First-principles data

* Sc$_{6}$RuTe$_{2}$ in P$\bar{6}$2m, -0.75% [1$\bar{1}$00] uniaxial strain: MACE-MPA-0 (machine-learned potential) volume 22 Å³/atom
* SiGe3 in R3m: r²SCAN energy of formation 0.0 eV/atom
* molybdenum diphosphide in C2/m, -1.2% [001] uniaxial strain: LDA calculated band gap 0.0 eV; vs experiment: unstrained MoP2 (orthorhombic Cmc21): band gap = 0 eV (metallic, no gap)
* Ge2SiC in R3m: PET-OMAD-S (machine-learned potential) volume 16 Å³/atom